{"compound": "Rb2BaBiH", "space_group": "P4/mmm, no. 123", "method": "r²SCAN", "magnetic moment [μB per atom]": 0.00}
{"compound": "Sr2LuSbO6", "space_group": "R-3, no. 148", "method": "r²SCAN", "high-frequency dielectric constant ε∞": 3.76, "lowest optical phonon frequency at Γ [cm⁻¹]": 25, "ω_max(Γ) with LO–TO splitting [cm⁻¹]": 766, "mean polar phonon frequency [cm⁻¹]": 116}
{"compound": "scandium carbodiimide", "space_group": "C2/m, no. 12", "method": "r2SCAN+D4", "remark": "without LO-TO splitting", "highest optical phonon frequency at Γ [cm⁻¹]": 2090}
{"compound": "Ba3Zr2Te2S5", "space_group": "I4/mmm, no. 139", "method": "PET-MAD, harmonic (on a structure that the potential relaxed and DFT didn't)", "frequency of the softest zone-centre optic mode with a machine-learning interatomic potential (negative when imaginary) [cm⁻¹]": 30, "highest Γ-point phonon frequency without LO-TO splitting (machine-learning potential) [cm⁻¹]": 366, "lowest phonon frequency at cell-doubling wavevectors from a machine-learning potential (negative if imaginary) [cm⁻¹]": -46, "most negative phonon frequency (MLIP, 0 if no imaginary modes) [cm⁻¹]": -46, "highest phonon wavenumber calculated with a machine-learning force field [cm⁻¹]": 433}
{"compound": "Ge(OH)F", "space_group": "P2_12_12_1, no. 19", "method": "r2SCAN+D4", "formation energy per atom [eV/atom]": -1.53}
{"compound": "NaBeAs", "space_group": "P4/nmm, no. 129", "experimental value": "NaBeAs (Ni2In type, P63/mmc): density = 3.16 g/cm³ (directly measured density)", "method": "HSE", "calculated minimum vertical gap between the valence and conduction bands [eV]": 2.02, "density ρ [g/cc]": 3.43, "energy above the convex hull of competing phases [meV per atom]": 16}
{"compound": "Li2IrSi", "space_group": "F-43m", "method": "r²SCAN", "electrical resistivity at 300 K [uOhm cm]": 9.0}
{"compound": "RbPb(CO3)F", "space_group": "P-6m2", "system": "wavelength: 1064", "method": "at 1064 nm, r2SCAN carried to HSE06's gap by Miller's rule", "maximum phase-matched d_eff at 1064 nm [pm/V]": 5.42, "phase-matched figure of merit d_eff²/n³ at 1064 nm [pm²/V²]": 5.51, "d_powder(1064 nm) [pm/V]": 4.52, "largest nonlinear optical coefficient d at 1064 nm with all waves polarised in the same direction [pm/V]": 6.54}
{"compound": "K7AuC58", "space_group": "P2/m", "system": "wavelength: 633, thickness: 10", "method": "r2SCAN, for the best-conducting or the mean polarisation", "first plasmon energy Ep (best-conducting or mean polarisation) [eV]": 2.01}
{"compound": "CaAu6P2", "space_group": "I4/mmm, no. 139", "method": "r2SCAN+rVV10", "formation energy per atom [eV/atom]": -0.25}
{"compound": "LiTlO2", "space_group": "R-3m, no. 166", "method": "r²SCAN", "magnetic moment [μB per atom]": 0.00}
{"compound": "Zr2N2Se", "space_group": "P6_3/mmc, no. 194", "system": "temperature: 300", "method": "Boltzmann equation in PET-MAD, on a structure that the potential relaxed and DFT didn't", "mean lattice thermal conductivity κL at 300 K (BTE, machine learning potential) [W/(m·K)]": 15.30, "maximum directional lattice thermal conductivity κ_lat at T = 300 K (BTE with MLIP force constants) [W/(m·K)]": 18.16, "lattice thermal conductivity along the least conductive direction at 300 K (BTE, machine-learned potential) [W/(m·K)]": 9.57, "max/min LTC anisotropy at 300 K (MLIP-BTE)": 1.90, "direction-averaged LTC in the isotopically pure limit at 300 K (MLP-based phonon BTE) [W/(m·K)]": 16.54, "phonon ⟨Γ/ω⟩ at 300 K (MLIP, BTE) [%]": 0.9}
{"compound": "GaTeCl", "space_group": "Pnnm, no. 58", "method": "r2SCAN+D4", "calculated Kane energy at the minimum direct band gap [eV]": 6.40}
{"compound": "SrCu2O3", "space_group": "Cmmm, no. 65", "method": "rev-vdW-DF2", "energy advantage of parallel spin alignment over the best alternative arrangement [meV per magnetic atom]": -9}
{"compound": "PdSiS", "space_group": "Pca2_1, no. 29", "method": "r²SCAN", "high-frequency dielectric constant ε∞": 17.41, "frequency of the lowest-lying optical mode [cm⁻¹]": 131, "ω_max(Γ) with LO–TO splitting [cm⁻¹]": 476, "maximum principal refractive index n_max": 4.27, "⟨Z*⟩(Pd) [e]": -1.55}
{"compound": "HfCdBi", "space_group": "P4/nmm, no. 129", "method": "isotropic Eliashberg theory in PBEsol", "superconducting transition temperature from isotropic Eliashberg theory [K]": 0.0}
{"compound": "rocksalt scandium bismuthide", "space_group": "Fm-3m, no. 225", "method": "phonons alone in r2SCAN, at 300 K", "electron MFP at 300 K [nm]": 28.9}
{"compound": "Rb2AgBiBr6", "space_group": "Fm-3m, no. 225", "method": "r2SCAN+rVV10", "density ρ [g/cc]": 4.59, "energy above the convex hull of competing phases [meV per atom]": 31, "cohesive energy [eV/atom]": 2.85}
{"compound": "CsKTeS2", "space_group": "Cmc2_1, no. 36", "method": "r2SCAN+rVV10", "remark": "without LO-TO splitting", "highest optical phonon frequency at Γ [cm⁻¹]": 345}
{"compound": "Ti2AgH2", "space_group": "I4/mmm", "method": "GGA-PBE", "magnetic moment [μB per atom]": 0.00}
{"compound": "cubic potassium calcium fluoride", "experimental value": "KCaF3 (Pnma): refractive index = 1.388 (at 589 nm)", "method": "r2SCAN, of the electrons alone, at long wavelengths", "birefringence Δn": 0.000, "refractive index n": 1.411}
{"compound": "MgBeAlCl7", "space_group": "R3, no. 146", "method": "r2SCAN+rVV10", "volume [Å3/atom]": 28.6}
{"compound": "Cs2KBi", "space_group": "P6_3/mmc, no. 194", "method": "r2SCAN+rVV10", "volume [Å3/atom]": 51.7}
{"compound": "Li6CoCrO4F4", "space_group": "P2/m", "method": "r2SCAN+U", "volume [Å3/atom]": 8.2}
{"compound": "Rb2WS4", "space_group": "Pnma", "experimental value": "volume = 29.87 Å³/atom (diffraction)", "method": "r2SCAN+rVV10", "volume [Å3/atom]": 29.8}
{"compound": "SnP2S6", "space_group": "R3, no. 146", "method": "r²SCAN", "vertical energy spacing from the valence band edge to the next band below [eV]": 0.09, "minimum same-k energy spacing from the lowest conduction band to the next near the conduction band minimum [eV]": 2.25, "minimum energy spacing between the highest and second-highest valence bands near the band edge [eV]": 0.02}
{"compound": "Na11Si6As5Te22", "space_group": "C2, no. 5", "system": "gap: HSE06, wavelength: 589, thickness: 30", "method": "r2SCAN+rVV10 with independent particles and HSE06's gap, at long wavelengths", "long-wavelength refractive index (IPA)": 3.31, "zero-frequency birefringence at the independent-particle level": 0.454}
{"compound": "Cs3Tl(TeO3)2", "space_group": "P-3, no. 147", "method": "HSE06 with spin-orbit coupling", "CBM spin splitting (HSE06) [meV]": 0.000, "bandgap calculated using HSE06 with SOC [eV]": 3.33, "VBM spin splitting (HSE06) [meV]": 0.000, "Rashba parameter at the conduction band minimum (HSE06) [eV Å]": 0.00, "αR (VBM, HSE06) [eV Å]": 0.00, "offset of the smallest direct gap above the band gap from the HSE06 hybrid functional with spin-orbit interaction [eV]": 0.00}
{"compound": "Li2MgCdSb2", "space_group": "P-4m2, no. 115", "method": "HSE", "calculated minimum vertical gap between the valence and conduction bands [eV]": 1.59, "density ρ [g/cc]": 4.44, "energy above the convex hull of competing phases [meV per atom]": 2}
{"compound": "Rb2BiH", "space_group": "Pnma, no. 62", "method": "r²SCAN", "formation energy per atom [eV/atom]": -0.36}
{"compound": "TaNb2Te2", "space_group": "I4/mmm, no. 139", "method": "r2SCAN+rVV10", "formation energy per atom [eV/atom]": -0.39}
{"compound": "CsCrSbO6", "space_group": "P2_1/m, no. 11", "method": "r²SCAN", "formation energy per atom [eV/atom]": -1.80}